Simulation summary

Calculations on TiIr2In [P4/mmm, #123] with rMS-RPBEl yield a V/N of 15.7 Å³/atom.
With SCAN+rVV10, we obtain for BN [P-6m2, #187] a V/N of 8.8 Å³/atom. In the lab, BN (F-43m) shows a volume of 5.91 Å³/atom (diffraction).
Calculations on Y3LiAl2 [P4/mmm, #123] with PBE0 yield a V/N of 24.0 Å³/atom.
With hybrid DFT (HSE06), we obtain for ZrWCoSi2 [I-4m2, #119] (+3% biaxial strain in the (110) plane) a V/N of 16.1 Å³/atom.